Q: What does r2SCAN+rVV10 give for monoclinic AgFeCl3 in Cc, no. 9?
A: The heat of formation is -0.93 eV per atom.

Q: What does HSEsol give for monoclinic ordered KTe0.5S1.5 in Cc, no. 9?
A: The heat of formation is -0.80 eV per atom.

Task: estimate the r2SCAN+rVV10 result for monoclinic YMoBO6 in P21, no. 4.
Answer: cell volume per atom 11.4 Å³ per atom

Q: What does r2SCAN+U give for CsCoMnO4 in R3?
A: The heat of formation is -1.50 eV per atom.

Q: What does r2SCAN give for orthorhombic TlInO2F2 in Fdd2, no. 43?
A: The heat of formation is -1.84 eV per atom.

Task: estimate the r2SCAN+rVV10 result for Ag2BaGeSe4 in I222.
Answer: cell volume per atom 26.4 Å³ per atom
When it is measured, the volume is 26.44 Å³/atom (diffraction).

Task: estimate the r2SCAN linear response result for orthorhombic CsCoS2 in Cmcm, no. 63 (transition: Néel).
Answer: Curie-Weiss temperature from linear response -1760 K

Q: What does PBE give for tetragonal YCuP2 in P4/nmm, no. 129?
A: The density is 5.25 g/cm3, the E_compound − E_competing phases is 13 meV/atom, the atomization energy per atom is 4.57 eV per atom and the total density of states (TDOS) at E_F is 0.23 per eV per atom.

Q: What does HSE06 give for orthorhombic TbHO in Pnma, no. 62 (remark: 4f levels left out)?
A: The calculated minimum direct energy gap is 4.63 eV.

Q: What does r2SCAN+rVV10 give for monoclinic AgHgSI in P2/m, no. 10?
A: The density is 6.90 g/cm3, the E_compound − E_competing phases is -6 meV/atom and the atomization energy per atom is 2.37 eV per atom.
As measured, AgHgSI (high-temperature orthorhombic) has a density of 6.7 g/cm³ (X-ray density).

Q: What does r2SCAN+rVV10 give for hexagonal Gd(NH2)3 in P63/m, no. 176?
A: The density is 4.41 g/cm3, the E_compound − E_competing phases is 74 meV/atom and the atomization energy per atom is 3.86 eV per atom.

Task: estimate the r2SCAN result for trigonal AgBe2C in P-3m1, no. 164.
Answer: heat of formation 0.09 eV per atom